Mg7Au (Fm-3m)
functional: r2SCAN meta-GGA
avg. Bader charge (Mg): 0.42 e
avg. Bader charge (Au): -2.95 e

LiLu₂Ir intermetallic (Fm3̄m)
functional: r2SCAN meta-GGA
5d orbital population per Lu atom (occupied states): 2.2
centroid of the occupied Lu 5d PDOS (EF = 0): -2.15 eV
4f orbital population per Lu atom (occupied states): 14
centroid of the occupied Lu 4f PDOS (EF = 0): -4.67 eV
5d orbital population per Ir atom (occupied states): 8.0
centroid of the occupied Ir 5d PDOS (EF = 0): -2.72 eV

Ta5NbMo6 (Immm)
functional: r2SCAN meta-GGA
imaginary part of the dielectric constant due to interband transitions at 3 eV: 20
imaginary part of the dielectric constant due to interband transitions at 5 eV: 19

C₁₁H₁₉NO (P1̄)
functional: r2SCAN+rVV10
electron effective mass for density of states calculations: 2.8 m_e
effective density of states in the conduction band at room temperature: 1.2e+20 cm^-3
energy separation between the two lowest conduction bands: 0.30 eV
hole eff. mass: 5.6 m_e
effective hole mass for density of states calculations: 5.4 m_e
hole effective density of states (Nv) at room temperature: 3.2e+20 cm^-3

calcium cobalt iridium oxide (Ca₂CoIrO₆) (P2₁/c)
functional: r2SCAN+U
3d orbital population per Co atom (occupied states): 7.1
occupied Co 3d band center relative to the valence band maximum: -2.94 eV
5d orbital population per Ir atom (occupied states): 6.1
occupied Ir 5d band center relative to the valence band maximum: -5.03 eV
2p orbital population per O atom (occupied states): 5.1
occupied O 2p band center relative to the valence band maximum: -3.04 eV

Y₄ScRh₅ intermetallic (P4/mmm)
functional: r2SCAN meta-GGA
average volume of yttrium atoms by Bader partitioning: 14.4 Å^3
average volume of scandium atoms by Bader partitioning: 10.6 Å^3
average volume of rhodium atoms by Bader partitioning: 24.9 Å^3

Hf₂CuZn₃ intermetallic (Fmmm)
functional: r2SCAN meta-GGA
optical reflectivity R at 450 nm: 41 %
optical reflectivity R at 550 nm: 50 %
optical reflectivity R at 633 nm: 56 %
optical reflectivity R at 650 nm: 57 %

MgMn4S8 (F-43m)
functional: r2SCAN meta-GGA
3d orbital population per Mn atom (occupied states): 5.2
centroid of the occupied Mn 3d PDOS (EF = 0): -3.90 eV
3p orbital population per S atom (occupied states): 4.8
centroid of the occupied S 3p PDOS (EF = 0): -3.54 eV

cesium lithium iron fluoride (Cs₅LiFe₂F₁₂) (R3̄m)
functional: r2SCAN+U
energy above the convex hull: 0.0 meV atom⁻¹
crystal density: 4.24 g/cm³

MoRh₈ intermetallic (I4/mmm)
functional: r2SCAN meta-GGA
formation energy per atom: -0.14 eV per atom

B1 Ba2 Ge1 Pd6 (R3̄m)
functional: r2SCAN meta-GGA
remark: metallic, and in good metals electrons carry most of the heat
bulk modulus divided by modulus of rigidity: 4.30
longitudinal wave speed cL: 3.88 km s⁻¹
transverse wave speed cT: 1.64 km s⁻¹
mean acoustic wave velocity: 1.85 km s⁻¹
Debye temp.: 205 K
minimum lattice thermal conductivity κ_min: 0.55 W m-1 K-1

Ti₄Co₅Zn intermetallic (P4/mmm)
functional: r2SCAN meta-GGA
DOS at the Fermi level: 0.48 per eV per atom

Li2Cu2PuSe4 (C2/m)
functional: r2SCAN meta-GGA
3d orbital population per Cu atom (occupied states): 9.7
centroid of the occupied Cu 3d PDOS (EF = 0): -2.30 eV
6d orbital population per Pu atom (occupied states): 2.5
5f orbital population per Pu atom (occupied states): 5.2
centroid of the occupied Pu 5f PDOS (EF = 0): -1.63 eV
4p orbital population per Se atom (occupied states): 4.7

Ga2(TeO3)3·3H2O (R3c)
functional: r2SCAN meta-GGA
ΔE(VB1–VB2): 0.00 eV

LiAuSn intermetallic (P6₃/mmc)
functional: r2SCAN meta-GGA
bulk modulus B: 70 GPa

yttrium zirconium nitride (YZr₃N₄) (Cmmm)
functional: r2SCAN meta-GGA
shear modulus: 160 GPa
Young's modulus E: 392 GPa
Poisson ratio: 0.23
crystal density: 6.91 g/cm³
modulus of hydrostatic compression: 239 GPa
A^U: 0.13

cesium strontium cadmium chloride (Cs₃SrCd₂Cl₉) (P3̄m1)
functional: r2SCAN+rVV10
calculated band gap: 3.88 eV

La₃Cu₂Ga₄ intermetallic (Cm)
functional: r2SCAN meta-GGA
elastic constant C44: 47.7 GPa
elastic constant C55: 25.2 GPa
elastic constant C66: 43.8 GPa
elastic constant C15: 2.8 GPa
elastic constant C25: -4.3 GPa
elastic constant C35: -3.7 GPa

Ge1 Sb1 Y2 (Cmcm)
functional: r2SCAN+rVV10
Y-4d N(EF) per eV per Y atom: 0.43
Ge-4s N(EF) per eV per Ge atom: 0.004
Ge-4p N(EF) per eV per Ge atom: 0.30
Sb-5s N(EF) per eV per Sb atom: 0.001
Sb-5p N(EF) per eV per Sb atom: 0.11

Cl4 Cs3 Np1 O2 (C2/c)
functional: r2SCAN+rVV10
size of the spin moment per neptunium atom with spin-orbit interaction included: 1.45 μB
net spin magnetisation including spin-orbit coupling: 1.90 μB per formula unit

Nd6WO12 (R-3)
functional: HSE06 hybrid DFT
remark: 4f levels left out
calculated band gap: 4.40 eV

Y₂Ag₃In intermetallic (Fmmm)
functional: r2SCAN meta-GGA
avg. Bader charge (Y): 1.63 e
avg. Bader charge (Ag): -0.88 e
avg. Bader charge (In): -0.63 e

CaRhZn₄ intermetallic (F4̄3m)
functional: r2SCAN meta-GGA
imaginary part of the dielectric constant due to interband transitions at 3 eV: 11
imaginary part of the dielectric constant due to interband transitions at 5 eV: 9.4

strontium indium silicide (Sr₅In₅Si) (P6̄m2)
functional: r2SCAN meta-GGA
elastic constant C11: 50.6 GPa
elastic constant C12: 26.8 GPa
elastic constant C13: 24.4 GPa
elastic constant C33: 62.3 GPa
elastic constant C44: 15.1 GPa

Ge1 O4 Sr2 (Pna2₁)
functional: HSE06 hybrid DFT
calculated smallest direct gap: 5.47 eV
calculated band-gap energy (incl. SOC): 5.47 eV

Ca2LuWO6 (C2/m)
functional: r2SCAN+U
effective mass of electrons: 1.20 m_e

Ba1 Be1 O4 Si1 (Cm)
functional: r2SCAN meta-GGA
avg. Bader charge (Ba): 1.65 e
avg. Bader charge (Be): 1.77 e
avg. Bader charge (Si): 3.33 e
avg. Bader charge (O): -1.69 e

Ba1 N1 Nb1 O2 (P4mm)
functional: HSE06 hybrid DFT
calculated smallest direct gap: 3.07 eV
calculated band-gap energy (incl. SOC): 2.72 eV
lab value: Ba1 N1 Nb1 O2 (alloy, Pm-3m): band gap = 1.8 eV (optical absorption edge)

Ca2Pd2Ag (C2/c)
functional: r2SCAN meta-GGA
4d orbital population per Pd atom (occupied states): 9.6
centroid of the occupied Pd 4d PDOS (EF = 0): -2.72 eV
4d orbital population per Ag atom (occupied states): 9.9
centroid of the occupied Ag 4d PDOS (EF = 0): -4.97 eV

Br2 F1 Tm1 (Immm)
functional: r2SCAN+rVV10 shifted to the HSE06 gap
long-wavelength limit of the optical refractive index n∞: 1.78
ion-clamped dielectric constant: 3.17
589 nm refractive index: 1.81
long-wavelength birefringence: 0.213
Δn(589 nm): 0.236
Abbe number: 34

Mn7FeO10Cl3 (Fm-3m)
functional: r2SCAN+U shifted to the HSE06 gap
absorption threshold for vertical transitions at α = 10 μm⁻¹: 3.67 eV
absorption coefficient at 589 nm from direct transitions: 0.00 per μm
ideal solar conversion efficiency of a 0.5 micron thick PV cell without phonon-assisted absorption: 4.5 %

Ba₃Ir₂Sn₄ intermetallic (C2/m)
functional: r2SCAN meta-GGA
5p orbital population per Sn atom (occupied states): 3.2
centroid of the occupied Sn 5p PDOS (EF = 0): -2.37 eV